First-principles data

When zincblende BP is calculated with DFT-PBEsol (remark: without LO-TO splitting), the maximum zone-center phonon frequency (no LO-TO splitting) is 811 cm^-1. Experimentally, it has a highest zone-centre phonon of 794 cm⁻¹ (zinc blende, 300 K, Raman scattering).
When Sr2HfZrO6 (space group Fm-3m) is calculated with MACE-MPA-0 (machine-learned potential) (remark: without LO-TO splitting), the maximum zone-center phonon frequency (no LO-TO splitting) is 821 cm^-1.
When TaC (space group F-43m) is calculated with LDA+SOC (remark: without LO-TO splitting), the maximum zone-center phonon frequency (no LO-TO splitting) is 658 cm^-1.
When tetragonal AlTlAs2 (space group P4/mmm) is calculated with PET-MAD-S 1.6 (machine-learned potential) (remark: without LO-TO splitting), the maximum zone-center phonon frequency (no LO-TO splitting) is 249 cm^-1.
We ran DFT-PBE on NiAs-type PtSb (remark: without LO-TO splitting) and found that its maximum zone-center phonon frequency (no LO-TO splitting) is 172 cm^-1.
When trigonal Te (space group P3221) (+3.6% uniaxial strain along [0001]) is calculated with PET-MAD-S 1.6 (machine-learned potential) (remark: without LO-TO splitting), the maximum zone-center phonon frequency (no LO-TO splitting) is 134 cm^-1. Experimentally, unstrained Te (P3221) has a highest zone-centre phonon of 141 cm⁻¹ (Raman at room temperature).
When Cd2ZnTe3 (space group I-4m2) (-2% uniaxial strain along [001]) is calculated with DFT-PBEsol (remark: without LO-TO splitting), the maximum zone-center phonon frequency (no LO-TO splitting) is 174 cm^-1.
We ran DFT-PBEsol on α-LiFeO2-type InLiO2 (-1.2% biaxial strain in the (001) plane) (remark: without LO-TO splitting) and found that its maximum zone-center phonon frequency (no LO-TO splitting) is 578 cm^-1.
When orthorhombic TiZr2SiO8 (space group Cmm2) is calculated with rigid-ion Morse (force field) (remark: without LO-TO splitting), the maximum zone-center phonon frequency (no LO-TO splitting) is 987 cm^-1.
We ran DFT (LDA) on Bi2Pd (space group I4/mmm) (-1.2% biaxial strain in the (001) plane) (remark: without LO-TO splitting) and found that its maximum zone-center phonon frequency (no LO-TO splitting) is 117 cm^-1.
When orthorhombic Ni5Co2 (space group Immm) is calculated with PET-OMat-S (machine-learned potential) (remark: without LO-TO splitting), the maximum zone-center phonon frequency (no LO-TO splitting) is 277 cm^-1.
When orthorhombic WNb (space group Cmmm) (at 9 GPa) is calculated with DFT-PBE (remark: without LO-TO splitting), the maximum zone-center phonon frequency (no LO-TO splitting) is 244 cm^-1.
When rhombohedral Pb3Si3WO12 (space group R3) is calculated with CHGNet 0.3.0 (machine-learned potential) (remark: without LO-TO splitting), the maximum zone-center phonon frequency (no LO-TO splitting) is 907 cm^-1.
When rhombohedral PdFe (space group R-3m) is calculated with MEAM (force field) (remark: without LO-TO splitting), the maximum zone-center phonon frequency (no LO-TO splitting) is 172 cm^-1.
We ran DFT-PBEsol on cubic Sn3ZrC4 (space group P-43m) (+1.5% uniaxial strain along [001]) (remark: without LO-TO splitting) and found that its maximum zone-center phonon frequency (no LO-TO splitting) is 689 cm^-1.
We ran PET-MAD-S 1.6 (machine-learned potential) on a nanosheet of ordered In0.5Ga0.5S (-1% biaxial strain in its plane) (remark: without LO-TO splitting) and found that its maximum zone-center phonon frequency (no LO-TO splitting) is 339 cm^-1.
We ran PET-MAD-S 1.6 (machine-learned potential) on monoclinic GaIn3Y2N6 (space group Cm) (remark: without LO-TO splitting) and found that its maximum zone-center phonon frequency (no LO-TO splitting) is 619 cm^-1.
When hexagonal MoNbS4 (space group P-6m2) (+1% biaxial strain in the (0001) plane) is calculated with PBE+D3(BJ) (remark: without LO-TO splitting), the maximum zone-center phonon frequency (no LO-TO splitting) is 439 cm^-1.
When tetragonal Rb2Mg2SbBi (space group P4mm) is calculated with PET-MAD-S 1.6 (machine-learned potential) (remark: without LO-TO splitting), the maximum zone-center phonon frequency (no LO-TO splitting) is 254 cm^-1.
We ran DFT-PBE on cubic SnBaO3 (remark: without LO-TO splitting) and found that its maximum zone-center phonon frequency (no LO-TO splitting) is 564 cm^-1. When SnBaO3 (Pm-3m) is measured, the highest zone-centre phonon is 723 cm⁻¹ (cubic perovskite, single crystal, LO3 mode, flux-grown, far-IR spectroscopy).
When Fe3Al (space group Fm-3m) is calculated with DFT-PBEsol (remark: without LO-TO splitting), the maximum zone-center phonon frequency (no LO-TO splitting) is 368 cm^-1.
When orthorhombic NiSi (space group Pmmn) (+1.2% biaxial strain in the (100) plane) is calculated with PET-MAD-S 1.6 (machine-learned potential) (remark: without LO-TO splitting), the maximum zone-center phonon frequency (no LO-TO splitting) is 406 cm^-1. In experiments on NiSi (Pnma), the highest zone-centre phonon is 398 cm⁻¹ (film, Raman scattering at room temperature).
We ran DFT-PBEsol on monoclinic Pt3PdSe3Te (space group Pm) (on the lattice of PdPt3S3Te) (remark: without LO-TO splitting) and found that its maximum zone-center phonon frequency (no LO-TO splitting) is 335 cm^-1.
When cubic WO3 (space group Pm-3m) is calculated with DFT-r2SCAN (remark: without LO-TO splitting), the maximum zone-center phonon frequency (no LO-TO splitting) is 589 cm^-1.
We ran rigid-ion Morse (force field) on rhombohedral MnMg4O5 (space group R-3m) (remark: without LO-TO splitting) and found that its maximum zone-center phonon frequency (no LO-TO splitting) is 701 cm^-1.
We ran DFT-PBEsol on Ag5PS4Cl2 (space group Amm2) (remark: without LO-TO splitting) and found that its maximum zone-center phonon frequency (no LO-TO splitting) is 500 cm^-1.
When cubic K3Sb (space group Fm-3m) (at 2 GPa) is calculated with DFT (LDA) (remark: without LO-TO splitting), the maximum zone-center phonon frequency (no LO-TO splitting) is 140 cm^-1.
We ran PBE+D3(BJ) on tetragonal ordered AuBr0.5Cl0.5 (space group I41md) (remark: without LO-TO splitting) and found that its maximum zone-center phonon frequency (no LO-TO splitting) is 299 cm^-1.
When rhombohedral ZnMgSi2O6 (space group R3) is calculated with SevenNet-l3i5 (machine-learned potential) (remark: without LO-TO splitting), the maximum zone-center phonon frequency (no LO-TO splitting) is 749 cm^-1.
When GaAl3N4 (space group P-43m) is calculated with CHGNet 0.3.0 (machine-learned potential) (remark: without LO-TO splitting), the maximum zone-center phonon frequency (no LO-TO splitting) is 646 cm^-1.
We ran PBE+D3(BJ) on 6H-CdI2 (space group P-3m1) (-3% biaxial strain in the (0001) plane) (remark: without LO-TO splitting) and found that its maximum zone-center phonon frequency (no LO-TO splitting) is 158 cm^-1.
We ran revPBE+D3(BJ) on rhombohedral MgGeN2 (space group R3m) (remark: without LO-TO splitting) and found that its maximum zone-center phonon frequency (no LO-TO splitting) is 804 cm^-1.